Computed values

At the DFT-r2SCAN level, CoCuBi in F-43m, cubic shows a volume per atom of 19.8 A^3/atom. According to r²SCAN+D4, AgSbSeS in R3m has a formation energy from the elements of -0.24 eV atom⁻¹. At the rev-vdW-DF2 level, C3BrN in P2_1/m, monoclinic (at 2 GPa) shows an electron effective mass of 0.83 m₀. According to rev-vdW-DF2, Ni10SnSiSe4 in Cmmm, orthorhombic (-1.6% uniaxial strain along [001]) has an electronic DOS in a window of about ±0.4 eV centered on the Fermi energy of 0.605 states/eV per atom, a strain energy of 1.569 meV/atom and a uniaxial stress (tension positive) of -2.264 GPa. According to PET-OMAD-S (machine-learned potential), Cs2WO3 in P-62c, hexagonal has a wavenumber of the lowest-lying optical phonon at the Brillouin zone centre (negative if imaginary) of -34.57 cm-1. At the vdW-DF-C09 level, Ge3Se2S in Amm2 (+1.6% biaxial strain in the (001) plane, other dimensions held) shows a calculated E_gap of 0.00 eV. At the mBJ level, CdHfO3 in R32 (R3 order with 12% unlike pairs) shows a calculated E_gap of 2.43 eV. According to PET-OMat-S+D3(BJ) (machine-learned potential), C17H10FN3O2 in P-1, triclinic (at 1.5 GPa) has a volume per atom of 9.0 A^3/atom. Experiment gives C17H10FN3O2 (P-1) at ambient pressure a volume of 10.26 Å³/atom (293 K, diffraction). According to DFT-HSE06, Mo3W3Sn2 in R-3, rhombohedral has a calculated E_gap of 0.00 eV. According to vdW-DF, Sc2S2Se in R3m has a calculated minimum direct band gap of 2.014 eV. At the MACE-MPA-0+D3(BJ) (machine-learned potential) level, C12H12S4 in P2_1/c, monoclinic (at 2 GPa) shows a wavenumber of the lowest-lying optical phonon at the Brillouin zone centre (negative if imaginary) of 28.90 cm-1. At the HSE06+D3(BJ) level, C18H4Cl4As4S4 in P-1 (+3% uniaxial strain along [001], other dimensions held) shows a calculated minimum direct band gap of 1.579 eV. At the Stillinger-Weber (force field) level, HgCd2S2Te in P3m1 shows a second-order elastic constant C44 of 24.17 GPa, a polycrystalline Poisson's ratio ν (Hill average) of 0.294, a longitudinal sound velocity vl (polycrystalline) of 3.762 km s⁻¹, a transverse elastic wave velocity in the polycrystal of 2.031 km s⁻¹ and a θD^el of 223.5 K. According to DFT-r2SCAN, InGa4AlN6 in Pmm2, orthorhombic has a harmonic mean of the directional hole effective masses of 0.468 m₀ and a median energy of optical excitations of 7.731 eV. At the optB88-vdW level, V3B4 in Immm shows an electronic DOS in a window of about ±0.2 eV centered on the Fermi energy of 0.422 states/eV per atom. According to DFT-r2SCAN, CuRh5Al9 in R3, rhombohedral (at 3 GPa) has a volume per atom of 14.9 A^3/atom. According to DFT-PBEsol, Pb6SnS3Se4 in Cm, monoclinic has a formation energy from the elements of -0.53 eV atom⁻¹. According to MACE-MPA-0 (machine-learned potential), MoNi3Co2 in P-6m2, hexagonal has a second-order elastic constant C44 of 68.17 GPa, a polycrystalline Poisson's ratio ν (Hill average) of 0.343, a longitudinal sound velocity vl (polycrystalline) of 5.913 km s⁻¹, a transverse elastic wave velocity in the polycrystal of 2.888 km s⁻¹ and a θD^el of 423.8 K. According to HISS, Zn8AlGa in C2/m, monoclinic (-1% biaxial strain in the (001) plane) (remark: doubtful) has a strain energy of 1.436 meV/atom. At the PET-OMat-S+D3(BJ) (machine-learned potential) level, AgCdAsS4 in I-4, tetragonal shows a formation energy from the elements of -0.25 eV atom⁻¹. At the DFT-PBEsol level, LiGaGeO4 in I-4, tetragonal (remark: without LO-TO splitting) shows a highest Γ-point phonon frequency of 781 cm-1. According to DFT-HSE06, NaBrF in I4/mmm, tetragonal (on the lattice of NaClF) has a calculated minimum direct band gap of 2.250 eV and a harmonic mean of the directional hole effective masses of 0.956 m₀. At the WC level, TaNb3N4 in Cm, monoclinic shows an electron effective mass of 0.47 m₀. At the DFT-HSE06 level, CsTl2NbS4 in I-42m, tetragonal shows a volume per atom of 32.4 A^3/atom.